First-principles data

We ran BLYP on Ti4ZnInN2 in P-6m2, hexagonal and found that its theoretical energy gap is 0.00 eV.

When NaZr2AsTe2 in R-3m is calculated with DFT-r2SCAN, the volume per atom is 25.3 A^3/atom.

When CuAu-I-type IrMn (strained +1.8% in shear between [110] and [001]) is calculated with DFT (LDA), the magnetic moment is 0.00 Bohr magnetons per atom.

When Lu2InGaN4 in Amm2, orthorhombic is calculated with HSE12s+SOC, the theoretical energy gap is 1.93 eV.

We ran DFT-r2SCAN on In4S4TeSe in Imm2 (+3% shear strain between [010] and [001]) and found that its theoretical smallest direct gap is 1.983 eV.

We ran OFR2 on Hg2Zn4Se3Te3 in P3m1, trigonal and found that its formation energy from the elements is -0.43 eV/atom.

When Mg2Zn3S5 in I-4m2, tetragonal (in the Mg2Zn3Se5 lattice) is calculated with DFT-HSE06, the theoretical energy gap is 3.03 eV.

In the lab, HgCl2 (Pnma) shows a volume of 27.37 Å³/atom (diffraction). We ran vdW-DF3-opt1 on HgCl2 in P3m1 and found that its volume per atom is 25.0 A^3/atom.

We ran PET-OMAD-S (machine-learned potential) on In4AlSb3P2 in Cm, monoclinic ((001) biaxial strain, ε∥ = +1%, ε⊥ = 0) and found that its strain-induced change in total energy is 2.002 meV per atom and its mean in-plane stress (negative in compression) is 1.077 GPa.

When ZrNbIn in I4mm, tetragonal is calculated with DFT-PBEsol, the theoretical energy gap is 0.00 eV.

Measurements on unstrained SrO (Fm-3m) find a highest zone-centre phonon of 224.2 cm⁻¹ (TO mode). We ran WC on strontium oxide in P4_2/mnm, tetragonal (in the BaO lattice) (remark: without LO-TO splitting) and found that its ω_max(Γ) is 365 cm-1.

We ran SCAN+rVV10 on YCuIn in P63/mmc and found that its formation energy from the elements is -0.53 eV/atom.

We ran DFT-r2SCAN on Li6Br2ICl3 in P1, triclinic and found that its formation energy from the elements is -1.88 eV/atom.

We ran SevenNet-0 (machine-learned potential) on NbAu in Pmma, orthorhombic (in the NbPt lattice) and found that its lowest ω_opt(Γ) (< 0 if imaginary) is 45.16 cm-1.

We ran DFT-PBEsol on SrMg2H6 in P4/mmm (at 4 GPa) (remark: without LO-TO splitting) and found that its ω_max(Γ) is 1927 cm-1.

When Ta2Nb2CN3 in Amm2, orthorhombic is calculated with DFT-r2SCAN, the mean density of states in a window of roughly ±0.2 eV centred on EF is 0.405 states/eV per atom.

When LaPtAs in I4_1md, tetragonal is calculated with rev-vdW-DF2, the mean density of states in a window of roughly ±0.2 eV centred on EF is 0.493 states/eV per atom.

When V3NbRu2 in P4/mmm, tetragonal is calculated with DFT-PBEsol, the room-temperature resistivity is 44.6 micro-ohm cm.

We ran DFT-PBEsol on PbSn2Te3 in P-3m1, trigonal and found that its volumetric mass density is 7.183 g/cc, its ⟨dNN⟩ is 3.159 Å, its lattice parameter a is 4.483 Å, its cell parameter along the c axis is 10.99 Å and its mean distance d_avg of the 6 nearest atoms from the Te site is 3.171 Å.

When SnSi2Ge2 in Cm, monoclinic is calculated with DFT-r2SCAN, the hole effective mass mh* harmonically averaged over directions is 0.120 mₑ, the highest zone-center phonon frequency of the computed cell is 401.0 cm-1 and the ΔH_mix relative to SnSi4 (C2/m) and SnGe4 (C2/m) is 10.42 meV per atom.

When CaLa2PtAl3Ge2 in Amm2, orthorhombic is calculated with DFT-PBEsol, the incompressibility is 79 GPa.

We ran DFT-HSE06 on Cr2O in P-3m1, trigonal (remark: not the ground state; doubtful) and found that its mean density of states in a window of roughly ±0.2 eV centred on EF is 0.464 states/eV per atom and its mean magnitude of the group velocity on the Fermi surface is 5.765 10⁵ m/s.

When HgZn2CdSSe3 in Cm, monoclinic ((001) biaxial strain, ε∥ = +1.5%, ε⊥ = 0) is calculated with Stillinger-Weber (force field) (remark: without LO-TO splitting), the ω_max(Γ) is 408 cm-1.

When Ba2FeWO6 in Fm-3m is calculated with DFT-PBEsol, the lowest ω_opt(Γ) (< 0 if imaginary) is 118.5 cm-1.